- Ta4N5 in I4/m, tetragonal, one B atom captured by the N monovacancy, the lowest of the inequivalent N sites, B coordinated by 5 Ta, vacancy formation included, B referenced to α-rhombohedral B, removed N to the pure element: r²SCAN+rVV10 on rescaled r²SCAN geometries (remark: not checked against measurements) solution energy E_sol excluding zero-point energy 2.13 eV
- amorphous gallium zinc oxide with an atomic Ga:Zn ratio of 1:1, O atom (bonded to 1 Ga and 2 Zn at 1.82 to 1.97 Å), quenched sample no. 8, free of defects: HSE06 on r²SCAN geometries (remark: such values missed their lab check; a learned potential made the glass) nuclear quadrupole coupling constant C_Q of ¹⁷O 5.45 MHz
- bare bixbyite Y2O3(111), reaction Y(SCH3)2* + CH3SH(g) → Y(SCH3)3* + H* (on O) at a top Y atom (originally bonded to 5 O), 1.94 nm² cell: HSE06-D3(BJ)//r²SCAN+rVV10 (remark: not checked against measurements; a state may be metastable) ΔE_uptake of the ligand -1.83 eV
- bare bixbyite In2O3(111), etch step Br2(g) → Br (on 1 O) + Br (on 2 In) (Br2 breaking its Br-Br bond), 1.78 nm² cell: RPBE//r²SCAN+rVV10 (remark: not checked against measurements; a barrierless path may exist; a lower path may exist) intrinsic activation barrier (referenced to the adsorbed reactants) 0.32 eV, saddle-point energy relative to the separated-reactant asymptote 0.29 eV, energy barrier for the reverse reaction 0.81 eV
- short-circuited capacitor of tetragonal P4mm KNbO3(001) with TiN(001) electrodes, 16 cation planes thick, ending in NbO2 below and KO above, rock-salt TiN strained to fit the film, started as one domain, polarized away from the top interface, planes counted from the interface that the polarization points away from: r²SCAN+rVV10 (remark: not checked against measurements; the electrode is strained by up to 6.0%) out-of-plane polar cation–anion displacement in cation layer 13 0.07 angstrom, out-of-plane polar cation–anion displacement in cation layer 14 0.09 angstrom, out-of-plane polar cation–anion displacement in cation layer 15 0.02 angstrom, out-of-plane polar cation–anion displacement in cation layer 16 0.00 angstrom
- Si(110) surface with each topmost Si atom bonded to one F atom, etch step (*Si)(*SiF)SiF2 + F2(g) → (*SiF)SiF3 + *SiF (F2 breaking the Si-Si back bond; once the site has reacted with 1 F2), supercell cross-section 1.25 nm²: r²SCAN+rVV10 (remark: its k-points omit Γ, so the gap may be too wide) calculated energy gap Eg of the thin slab with its surface states prior to the reaction 2.02 eV, calculated Eg (thin slab with surface states, after the step, any gaseous product desorbed) 2.00 eV
- α-aluminum oxide, nearest-neighbor Ca_Al–V_Al pair, global-minimum configuration found for each charge state: DD-r²SCAN (remark: not checked against measurements) lowest diagonal component of the elastic dipole tensor in its principal axes, for charge state -2 and a Fermi level at the valence band edge (positive if it swells the crystal) 19.7 eV, middle eigenvalue of the elastic dipole tensor, charge state -2, EF at the valence band maximum (positive for lattice expansion) 25.4 eV, elastic dipole tensor, max. principal value (q = -2, EF at VBM, > 0 for expansion) 38.7 eV
- pentatitanium trisilicide in P6_3/mcm, hexagonal, Ca_Si defect: optB86b-vdW on r²SCAN geometries (remark: not checked against measurements) Ca impurity formation energy, referenced to bulk Ca and bulk Si 5.79 eV
- amorphous InGaZnO4 (cooled at 270 K/ps), O atom (bonded to 3 In; 3.22 Å from the defect) at an O vacancy with one H 4.6 Å away (charge +1; as H on metal; the missing O was bonded to 1 In and 3 Zn; the metals nearest to the vacant site are Zn at 1.9 Å, Zn at 2.3 Å, In at 2.6 Å, Zn at 2.9 Å and Ga at 3.2 Å): r²SCAN (remark: not checked against measurements; a learned potential made the glass; includes a lasting rearrangement of the glass; without the cell's charged background, about 0.2 eV higher per unit of positive charge; with the core hole its sign may differ) initial-state O 1s core-level shift (CLS) from the mean O binding energy in the defect-free film -0.13 eV, defect-induced initial-state shift in the O 1s binding energy of the same atom -0.11 eV
- AsGaIn≡As• centre near the interface of Al2O3 on As-terminated In0.5Ga0.5As(001), 1.4 Å into the In0.5Ga0.5As from interface 2, the lower As-terminated (001) face of In0.5Ga0.5As against Al2O3, total charge 0, reaction: among the atoms of As-H + HF, a step that breaks As-H, As-H and Al-F and forms As-F and H-H: RPBE (remark: one path at one site in one model; not checked against measurements) EIS − [E(neutral passivated site) + E(HF, gas)] -0.94 eV
- a single V adatom at a close-packed step of V(110): transition-state theory on r²SCAN+rVV10 with PBEsol's prefactor (remark: this method missed its lab check on barriers; functionals disagree on its spin) hopping rate per path for step descent at 25 °C 3.5e-12 s⁻¹, hopping rate per path for step descent at 100 °C 2.3e-07 s⁻¹, hopping rate per path for step descent at 250 °C 0.069 s⁻¹, hopping rate per path for step descent at 400 °C 75 s⁻¹
- β-Si3N4(0001) with 6.0 NH2 and 6.0 NH per nm², band of the rock of NH2 bonded to Si (5 modes per cell) at the reacting site before the step Ru(dmbd)(CO)3 → Ru(dmbd)(CO)2* + CO (dmbd = 2,3-dimethylbutadiene), 1.5 nm² cell: rev-vdW-DF2 (remark: such values missed their lab check in r2SCAN+rVV10) intensity-weighted centroid of the harmonic frequencies 865 cm-1
- a-In–Ga–Zn–O with cation ratio In:Ga:Zn = 3:2:1, Ga atom (bonded to 5 O; 3.05 Å from the defect) at interstitial H (charge +1; as a hydroxyl; nearest metals Ga at 2.4 Å, In at 2.6 Å, Ga at 2.7 Å, Ga at 3.1 Å and Ga at 3.2 Å): HSE06 on r²SCAN geometries (remark: such values missed their lab check; a learned potential made the glass; includes a lasting rearrangement of the glass; the sign means little, as η is near 1) quadrupole interaction constant C_Q of the ⁷¹Ga nucleus -16.8 MHz
- t-Hf0.5Zr0.5O2 (100) slab in vacuum (P42/nmc, 8 cation layers), indexing cell: 3.6 × 3.6 × 5.2 Å, cation order: alternating Hf/Zr planes, HCl coverage: 3 per 37 Å² cell on each face: PBEsol on r²SCAN+rVV10 geometries (remark: not checked against measurements; the bare film is only metastable) binding energy per adsorbed HCl relative to the pristine film (negative for favorable binding) -1.546 eV
- iridium monosilicide in Pnma, orthorhombic, yttrium diffusion via vacancies, Ir-site species + V_Ir pair, cell setting with b < a < c: optB86b-vdW on r²SCAN geometries (remark: not checked against measurements; the host rearranges differently round the pair and the lone vacancy; in the lowest pair an atom of Si has filled the Ir vacancy and left its own site empty) solute–vacancy binding energy (positive = attractive) 0.68 eV
- the reaction cyclo[C(CH)CHCHCHCH]* → CHCHCHCHCCH* on Ir(100): harmonic transition-state theory on r²SCAN+rVV10//rev-vdW-DF2 (remark: the same calculation in rev-vdW-DF2 missed its lab check on barriers) log10 of the rate constant of the forward reaction in s⁻¹ at 200 °C 5.0, log10 of the rate constant of the forward reaction in s⁻¹ at 300 °C 6.5, log10 of the rate constant of the forward reaction in s⁻¹ at 400 °C 7.5, common logarithm of the rate constant of the back reaction in s⁻¹ at 300 °C 2.2
- amorphous indium gallium oxide with an atomic In:Ga ratio of 2:1, O atom (bonded to 2 In and 1 Ga; 3.79 Å from the defect) at interstitial H (charge +1; as a hydroxyl; nearest metals In at 2.5 Å, In at 2.7 Å, In at 2.7 Å, In at 2.8 Å and In at 2.9 Å): r²SCAN (remark: not checked against measurements; a learned potential made the glass; without the cell's charged background, about 0.2 eV higher per unit of positive charge; with the core hole its sign may differ) initial-state O 1s core-level shift (CLS) from the mean O binding energy in the defect-free film -0.18 eV, defect-induced initial-state shift in the O 1s binding energy of the same atom -0.02 eV
- hydrolytic Si–N scission by the acid H3O⁺(aq) in a SiF3-N(SiH3)2 cluster representing silicon nitride, associative pathway, 6 additional explicit waters, etchant concentration 1 mol/L: ωB97M-V/SMD//B3LYP-D4 (remark: this method missed its lab check; in ωB97M-V/SMD it lies below a neighboring minimum, so is no barrier from that side; probably too high, as the hydronium must stay beside the bond) ΔG‡(TS2, H transfer) measured from the separated reactants at 25 °C 22.8 kJ mol⁻¹
- zinc(II) selenide, H_i defect, spin magnetic moments of 1 and 0 μB in charge states 0 and -1, respectively: DD-r²SCAN + one-dimensional multiphonon theory with HSE06 coupling (remark: one charge is never the lowest (negative U); one vibration describes it poorly; from an extrapolated curve; other routes probably dominate; such values missed their lab check badly, and real capture can be far faster) direct multiphonon hole capture cross-section at room temperature, charge state -1 8.1e-17 cm²
- reaction Ru(Me-amd)2(CO)2* → Ru(Me-amd)(CO)2* + Me-amd* on Ru(0001) precovered with 12.6 Si per nm², 1.59 nm² cell, Me-amd: N,N'-dimethylacetamidinate: harmonic transition-state theory on optB88-vdW//rev-vdW-DF2 (remark: the same calculation in rev-vdW-DF2 missed its lab check on clean surfaces' barriers; the layer has a lower arrangement that the search missed; the surface itself rearranges; the search may have missed a lower arrangement of the layer; the path may rise further; only an estimate, as no saddle converged; may be too fast, as any rise to the separated fragments isn't counted) reactive sticking coefficient at 300 °C (log10) 0.0
- reactant complex of the gas-phase protolysis MoO2(acac)2 + H2O2 → MoO2(acac)(OOH) + Hacac, singlet; Hacac: acetylacetone (enol), acac: acetylacetonate: ωB97X-D3(BJ) H–O separation for the bond created by the reaction 1.93 angstrom, Mayer bond order of the new H–O bond made by the reaction 0.04
- CF2C(O)CHC(CF3)O* dissociating to CF2C(O)CC(CF3)O* + H* on Al/Cu-terminated η2-CuAl(001) (b < c < a): r²SCAN+rVV10//rev-vdW-DF2 (remark: not checked against measurements) reaction energy relative to isolated adsorbed species, without coadsorbate interactions 0.71 eV
- gaseous RuH(SiH3O)F4: ωB97M-V//ωB97X-D3(BJ) (remark: spin-contaminated; a species has a lower, rearranged form) ground-state spin multiplicity 3
- platinum silicide in Pnma, orthorhombic, structure type MnP, cell edges c > a > b: RPBE (remark: in r2SCAN the structure is unstable, or nearly so, even before it's strained) a 5.686 angstrom, lattice parameter b 3.645 angstrom, cell length c 6.021 angstrom [observed: a = 5.577 Å (diffraction, on the paper's own axes)]